First-principles data

Within MACE-MPA-0 (machine-learned potential), TaNb2CN2 (Immm, orthorhombic) is found to have a volume of 11.1 Å³/atom. GeSi3 (P-4m2) (-1.5% biaxial strain in the (100) plane) was studied in GGA-PBEsol (remark: without LO-TO splitting), where its highest zone-center phonon frequency equals 502 cm-1. In experiments on Si0.75Ge0.25 (diamond-type random alloy, Fd-3m), the highest zone-centre phonon is 502 cm⁻¹ (film, 300 K, Raman scattering). Within PET-MAD-S 1.6+D3(BJ) (machine-learned potential), t-elemental selenium (remark: doubtful: it relaxed to a cell whose proportions differ from the given one's by over 8%; without LO-TO splitting) is found to have a highest zone-center phonon frequency of 220 cm-1. In experiments on it, the highest zone-centre phonon is 237 cm⁻¹ (trigonal selenium, single crystal, A1, Raman). Within DFT-LDA, Al2Ga2N3As (Cm, monoclinic) is found to have a theoretical band gap of 0.00 eV.